Computed values

Crystal  Space group  Theory  Volume [Å³/atom]  expt.
CaB6  Pm-3m, No. 221  hybrid DFT (HSE06)  10.1  volume = 10.17 Å³/atom (diffraction)
hcp Co  -  DFT-PBEsol  10.4  volume = 11.07 Å³/atom (diffraction)
B2 TlCl  -  hybrid DFT (HSE06)  29.2  volume = 29.68 Å³/atom (diffraction)
LiBaF3  Pm-3m  r²SCAN+D3  12.5  -